Simulation summary

the copper telluride Cu3Te2 (space group P4mm, tetragonal) was studied in DFT (PBEsol), where its ρλ along the c-axis equals 24.20 10⁻¹⁶ Ω m².
Within WC, the indium aluminum arsenide InAl2As3 (space group Imm2, orthorhombic) (-3.6% biaxial strain in the (001) plane) is found to have a calculated energy band gap of 1.01 eV.
Within HISS+SOC, Mg4SnSe2Te3 (space group R3m, rhombohedral) (+2% biaxial strain in the (0001) plane) is found to have a calculated lowest direct bandgap of 1.594 eV, a ΔE vs. the undeformed cell of 6.262 meV atom⁻¹ and a mean in-plane stress σ∥ (positive = tensile) of 1.953 GPa.
BSi2As (space group I-42d) was studied in TPSSh, where its average volume per atom equals 16.2 Å³ per atom.
Within BLYP, Ti3IrCo2 (space group P4/mmm) is found to have a mean density of states in a window of roughly ±0.2 eV centred on EF of 1.166 states/eV per atom, an electron spin polarization in an energy window around EF of 1.49 % and a maximum atom-resolved spin moment of 0.612 Bohr magnetons.
Experiment gives Co2MnAl (alloy, Pm-3m) a formation enthalpy of -110.4 kJ/mol (298 K, high-temperature direct synthesis calorimetry). Co2MnAl (space group P4/mmm) was studied in RPA@PBEsol (remark: doubtful: it includes the strain energy of another functional's geometry), where its enthalpy of formation equals -0.28 eV/atom.
Within DFT (PBEsol), Mn8BC3 (space group P422, tetragonal) is found to have an incompressibility of 358 GPa.
Hf2TiTe6 (space group C2/m) was studied in BEEF-vdW, where its enthalpy of formation equals -0.75 eV/atom.
CuSn4 (space group Ccce) (-2% uniaxial strain along [010]) was studied in DFT (PBEsol) (remark: doubtful), where its ΔE vs. the undeformed cell equals 2.619 meV atom⁻¹.
Within DFT (r2SCAN), Ti4Mo intermetallic (space group R-3m, rhombohedral) is found to have an average volume per atom of 16.7 Å³ per atom.
PbCl4 (lead(IV) chloride) (space group C2/c, monoclinic) (at 3 GPa) was studied in rVV10, where its average volume per atom equals 25.3 Å³ per atom.
Within DFT (LDA), Zr5Ru3 (space group P4/mmm) is found to have a mean density of states in a window of roughly ±0.2 eV centred on EF of 0.701 states/eV per atom.
SrCaPb2TeSe3 (space group Pm, monoclinic) was studied in DFT (LDA), where its CBM effective mass equals 0.20 m0.
Within DFT (PBEsol), Rh2GeSb (space group Pmc21, orthorhombic) is found to have an average volume per atom of 16.7 Å³ per atom.
Cu2ZnSiSSe3 (space group Cm, monoclinic) (+1.6% biaxial strain in the (001) plane) was studied in PET-OMat-S+D3(BJ) (machine-learned potential), where its min. optical phonon freq. at Γ (imag. as negative) equals 57.37 1/cm.
the sodium lithium aluminum selenide NaLiAl2Se4 (space group I-4, tetragonal) was studied in DFT (LDA), where its CBM effective mass equals 0.24 m0.
the barium strontium manganese oxide Ba2SrMn2O8 (space group R-3m, rhombohedral) (+0.75% biaxial strain in the (0001) plane) was studied in hybrid DFT (HSE06), where its maximum atom-resolved spin moment equals 1.622 Bohr magnetons, its ΔE vs. the undeformed cell equals 0.677 meV atom⁻¹ and its mean in-plane stress σ∥ (positive = tensile) equals 0.949 GPa.
TiNbIr6 intermetallic (space group P4/mmm, tetragonal) was studied in r2SCAN+SOC, where its enthalpy of formation equals -0.73 eV/atom.
the titanium iridium germanide TiIrGe (space group P-6m2, hexagonal) (+1.5% uniaxial strain along [0001]) was studied in DFT (r2SCAN), where its average volume per atom equals 15.1 Å³ per atom.
Experimentally, unstrained GeO2 (rutile, P42/mnm) has an optical gap of 5.35 eV (direct-allowed transition). Within DFT (PBEsol), rutile germania (space group P42/mnm, tetragonal) (-1.5% biaxial strain in the (110) plane) is found to have a calculated lowest direct bandgap of 1.942 eV.
Within BLYP+U+SOC, the strontium magnesium cobalt oxide Sr3Mg2CoO6 (space group C2, monoclinic) is found to have a net spin moment of 0.25 μB per atom.
Within hybrid DFT (HSE06), the radium calcium selenide RaCaSe2 (space group R-3m, rhombohedral) is found to have a calculated lowest direct bandgap of 3.325 eV.
Within N12, CsKZnSiTe4 (space group I222) is found to have an enthalpy of formation of -0.54 eV/atom.
Within SG4, CuGa3P2S2 (space group P-4m2) is found to have an elastic constant C13 of 67.62 GPa, an elastic constant C33 of 121.8 GPa, an elastic constant C44 of 54.11 GPa, a Voigt-Reuss-Hill Poisson ratio ν_VRH of 0.290, a longitudinal sound speed in the polycrystalline material of 5.745 km s⁻¹ and a S-wave velocity of the polycrystalline material of 3.122 km s⁻¹.
ordered Cu5Sn0.5Ge0.5 (space group C2/m, monoclinic) was studied in hybrid DFT (HSE06), where its calculated energy band gap equals 0.00 eV.
Within r2SCAN+rVV10, HfPdAgGa intermetallic (space group F-43m, cubic) is found to have an average volume per atom of 16.6 Å³ per atom.
Within HISS, the copper chloride CuCl3 (space group C2/m, monoclinic) (-3.6% uniaxial strain along [001], other dimensions held) is found to have a calculated energy band gap of 1.94 eV.
Within HISS, the scandium zirconium nitride ScZrN2 (space group P4/mmm, tetragonal) (-0.5% uniaxial strain along [110]) (remark: without LO-TO splitting) is found to have an ω_max(Γ) of 551 1/cm.
the strontium molybdenum fluoride SrMoF6 (space group I4/m, tetragonal) (-2% uniaxial strain along [110]) was studied in vdW-DF-C09, where its net spin moment equals 0.25 μB per atom.
AuHg2BSe4 (space group I-4, tetragonal) was studied in MACE-MPA-0 (machine-learned potential), where its enthalpy of formation equals -0.08 eV/atom.
Within DFT (r2SCAN), CaAl2O4 (monocalcium aluminate) (space group P21/m, monoclinic) (+0.8% biaxial strain in the (001) plane) is found to have a ΔE vs. the undeformed cell of 1.686 meV atom⁻¹ and a mean in-plane stress σ∥ (positive = tensile) of 3.232 GPa.
Within DD-RSH-CAM+SOC, the strontium bismuth oxide SrBi2O6 (space group P-31m, trigonal) (+4.5% biaxial strain in the (10-10) plane) is found to have a calculated lowest direct bandgap of 4.143 eV.